Simulation summary

Sr2PI [No. 166] by DD-RSH-CAM with spin-orbit coupling → computed VBM–CBM gap 2.8 eV
Cs2Au3S2I [R-3m] by PBE → computed minimum direct band gap 2.30 eV
ScTiW2B6 [No. 109] by r2SCAN → crystal density 9.14 g/cm³, energy above the lowest-energy combination of other phases 23 meV atom⁻¹, cohesive energy 6.94 eV atom⁻¹, Fermi-level density of states 0.18 per eV per atom
Ca2TiReO6 [No. 2] by r2SCAN → volume per atom 12 Å³ per atom
Cr2Mn2Ge2C [No. 139] by r2SCAN+rVV10 → bulk modulus 101 GPa
AlPO4·H2O [No. 1] by r2SCAN → computed VBM–CBM gap 6.1 eV
Na3BiV2O8 [No. 147] by r2SCAN → crystal density 4.03 g/cm³, energy above the lowest-energy combination of other phases 58 meV atom⁻¹, cohesive energy 4.90 eV atom⁻¹
PdTiF8 [No. 5] by r2SCAN+rVV10 → energy cost of F2 loss 1.87 eV per molecule, first-step weight loss due to F2 release 6.2 %
LiTlCu2O4 [No. 131] by r2SCAN → net spin moment 0.0 Bohr magnetons per atom
Mg3Rh [No. 194] by r2SCAN → computed VBM–CBM gap 0.0 eV
TcMnP2 [No. 31] by r2SCAN → formation enthalpy -0.6 eV atom⁻¹
RbZn3ScS5 [No. 160] by HSEsol → computed VBM–CBM gap 2.8 eV
Ba2ZnF6 [No. 139] by PBE0 → computed minimum direct band gap 8.92 eV, crystal density 5.45 g/cm³, energy above the lowest-energy combination of other phases 26 meV atom⁻¹
dolomite-type BaTi(BO3)2 [No. 148] by PBE → crystal density 4.05 g/cm³, energy above the lowest-energy combination of other phases -4 meV atom⁻¹, cohesive energy 6.65 eV atom⁻¹
LuHS [No. 187] by r2SCAN → formation enthalpy -1.7 eV atom⁻¹
Lu2BiO4Br [P4mm] by r2SCANh → computed VBM–CBM gap 2.8 eV
Eu2SnS4 [No. 40] by PBE → volume per atom 26 Å³ per atom [experiment: Eu2SnS4 (Pnma): volume 26.41 Å³/atom (diffraction)]
Dy3O4I [No. 63] by PBE → volume per atom 18 Å³ per atom
Cs2VF6 [No. 164] by r2SCAN+rVV10 → crystal density 4.54 g/cm³, energy above the lowest-energy combination of other phases -46 meV atom⁻¹, cohesive energy 4.61 eV atom⁻¹
SrCoRh2Pd2 [No. 65] by r2SCAN → largest atom-resolved magnetic moment 2.31 Bohr magnetons, saturation magnetization 0.40 T, absolute DOS spin polarization at E_F 29 %, ferromagnetic stabilization energy relative to the lowest competing magnetic order 38.2 meV per magnetic atom
Sc2Ir [No. 140] by r2SCAN (remark: the magnetic order is undecided) → net spin moment 0.1 Bohr magnetons per atom
Cs2TlF5 [No. 123] by r2SCAN → net spin moment 0.0 Bohr magnetons per atom
Ti2CS [P63/mmc] by r2SCAN → elastic shear modulus 141 GPa, Young modulus 338 GPa [experiment: shear modulus 128 GPa (hexagonal MAX phase, polycrystal, 298 K, sound velocities), Young's modulus 292 GPa (hexagonal MAX phase, polycrystal, 298 K, sound velocities)]
MgZrPt2Sb2 [No. 115] by HSE06 → computed VBM–CBM gap 0.4 eV
MnNbF6 [Fm-3m] by r2SCAN+U → formation enthalpy -3.1 eV atom⁻¹
ReOCl3 [No. 12] by r2SCAN+rVV10 → net spin moment 0.0 Bohr magnetons per atom
antifluorite Li2S [No. 225], ion: Li, by: vacancy, directions: 1 by r2SCAN (on a learned potential's structures, which DFT didn't relax again where its forces were small, with any size correction from that potential's own relaxations) → lithium vacancy migration energy 0.35 eV
Gd3O4 [C2/m] by PBE → net spin moment 0.0 Bohr magnetons per atom
Pb2Fe2O5 [No. 43] by r2SCAN+U → volume per atom 16 Å³ per atom
AcOI2 [C2/m] by r2SCAN+rVV10 → volume per atom 32 Å³ per atom
Rb2PtI6 [No. 225] by HSE06 → computed VBM–CBM gap 1.0 eV [experiment: optical gap 1.33 eV (powder)]
GdCu2I5 [No. 87] by r2SCAN+rVV10 → formation enthalpy -0.8 eV atom⁻¹